formula, space group, case, method, remark, result, experiment
calcite CaCO3, R-3c, -, SCAN+rVV10, -, formation energy -2.53 eV atom⁻¹, formation enthalpy -1207.6 kJ/mol (298 K)
Zn2GeSiAs4, I-42m, -, HSE, -, electron band mass 0.16 m0, -
cesium potassium iodide CsK₂I₃, P3̄m1, -, HISS+SOC, -, theoretical VBM–CBM gap 4.87 eV, -
scandium aluminum nitride Sc₂AlN₃, P3̄m1, +0.8% isotropic strain within the (0001) plane, r²SCAN, without LO-TO splitting, highest Γ-point phonon frequency 708 1/cm, -
Pb2Fe2OS2F2, I4/mmm, -, PET-OMat-S (machine-learned potential), -, elastic constant C44 21.05 GPa; Poisson's ratio νH in the Hill approximation 0.318; longitudinal acoustic velocity (polycrystalline average) 4.031 km s⁻¹; transverse acoustic velocity vT in polycrystalline form 2.081 km s⁻¹; Debye temperature from elastic constants 268.3 K, -
TaPt, Cmcm, -, RPA@r2SCAN, -, formation energy -0.59 eV atom⁻¹, -
GeSiC₂, P6̄m2, -0.5% uniaxial deformation along [112̄0], HSE06+D3(BJ), -, "theoretical lowest direct bandgap 2.352 eV; strain energy 0.519 meV/atom; σ (uniaxial, tension positive) -2.372 GPa", -
indium aluminum nitride InAl₂N₃, I4̄m2, at 5 gigapascals, r²SCAN, -, unit-cell parameter a 3.201 Å; unit cell dimension c 13.66 Å; calculated density 5.004 g/cc; average nearest-neighbor distance ⟨dNN⟩ 1.929 Å; shortest In nearest-neighbour distance 2.118 Å; maximum first-shell In–neighbour separation r_max 2.118 Å, -
chalcopyrite CuGaSe2, I-42d, -0.8% uniaxial strain along [100], HSE, -, volume per atom 22.1 Å³/atom, "unstrained CuGaSe2 (I-42d): volume 21.76 Å³/atom (293 K, diffraction)"
mercury cadmium selenide HgCdSe₂, P3m1, -, HSE, -, theoretical lowest direct bandgap 0.500 eV, -
calcium palladium arsenide Ca₂Pd₃As, R3̄m, -, SevenNet-l3i5 (machine-learned potential), -, elastic constant C44 20.32 GPa; Poisson's ratio νH in the Hill approximation 0.360; longitudinal acoustic velocity (polycrystalline average) 4.383 km s⁻¹; transverse acoustic velocity vT in polycrystalline form 2.048 km s⁻¹; Debye temperature from elastic constants 256.0 K, -
In4BP5, R3m, -, HSE, -, volume per atom 22.9 Å³/atom, -
1T-SnSe₂, -, -, HSE06+D3(BJ), -, theoretical lowest direct bandgap 1.887 eV, smallest direct gap 1.62 eV (optical measurement)
Co-Cu-Al compound CoCuAl₂, Fm3̄m, lattice parameters set to IrCuAl₂ values, WC, doubtful, net magnetic moment μ 0.00 Bohr magnetons per atom, -
InAl2P2As, P3m1, -, r²SCAN, -, electron band mass 0.34 m0, -
Sr₃SSe₂, Immm, -, HSE, -, theoretical VBM–CBM gap 3.16 eV, -
chalcopyrite CuBSe2, I-42d, -, revTPSS, -, theoretical VBM–CBM gap 1.45 eV, -
AlBP₂, P4̄m2, at 12 gigapascals, PBEsol on HSE06 bands + spin-orbit coupling, doubtful, electron mobility averaged over all directions at 300 K 317.1 cm²/(V s); basal-plane electron mobility at 300 K 282.4 cm²/(V s); c-axis electron mobility at 300 K 386.4 cm²/(V s); c-axis hole mobility at 300 K 533.9 cm²/(V s), -
magnesium mercury telluride MgHg₃Te₄, P4̄3m, -, GGA-PBEsol, -, highest zone-center phonon frequency of the computed cell 240.6 1/cm, -
Ti-Ir compound TiIr₇, Fm3̄m, +1% isotropic strain within the (001) plane, GGA-PBEsol, without LO-TO splitting, highest Γ-point phonon frequency 210 1/cm, -
Zr-Pt-Ga compound Zr₄PtGa, I422, -, MS-PBEl, -, formation energy -0.66 eV atom⁻¹, -
Ta-Ni compound TaNi₅, Cmmm, -, MACE-MPA-0 (machine-learned potential), without LO-TO splitting, highest Γ-point phonon frequency 248 1/cm, -
zirconium molybdenum nitride ZrMo₂N₃, P6̄m2, -, r²SCAN, -, electronic DOS in a window of about ±0.4 eV centered on the Fermi energy 0.458 states/eV per atom, -
ScPtCo4, F-43m, -, GGA-PBEsol, without LO-TO splitting, highest Γ-point phonon frequency 343 1/cm, -
platinum germanide PtGe₂, Pnnm, -2% isotropic strain within the (001) plane, GGA-PBEsol, -, theoretical VBM–CBM gap 0.00 eV, "unstrained PtGe2 (Pnnm): band gap 0 eV (metallic, no gap)"
zirconium copper germanide ZrCuGe₂, P4/nmm, -, mBEEF, -, volume per atom 16.1 Å³/atom, -
AuCuCoSn, P3m1, -, GGA-PBEsol, -, "⟨ρλ⟩ (orientational average) 12.71 10⁻¹⁶ Ω m²; in-plane ρ0 × λ (⊥ c) 11.74 10⁻¹⁶ Ω m²; bulk resistivity × MFP, c direction 15.25 10⁻¹⁶ Ω m²; Poisson's ratio νH in the Hill approximation 0.431; longitudinal acoustic velocity (polycrystalline average) 3.604 km s⁻¹; transverse acoustic velocity vT in polycrystalline form 1.254 km s⁻¹", -
cobalt indium germanide Co₂InGe₂, P3̄m1, -, vdW-DF-cx, -, electronic DOS in a window of about ±0.2 eV centered on the Fermi energy 0.354 states/eV per atom, -
scandium titanium nitride ScTi₂N, Cmmm, -, GGA-PBEsol, -, volume per atom 14.7 Å³/atom, -
cesium rubidium calcium bromide CsRbCaBr₄, I4mm, -, GGA-PBEsol, -, hole effective mass (harmonic mean over directions) 2.131 m0, -
AsScSeTe₂, R3̄m, -, LDA, -, theoretical lowest direct bandgap 0.339 eV, -
Na₂In₂TeSe₃, C2, lattice parameters set to Ag₂In₂TeSe₃ values, MACE-MPA-0 (machine-learned potential), -, frequency of the lowest Γ-point optical mode (negative values denote imaginary frequencies) 25.15 1/cm, -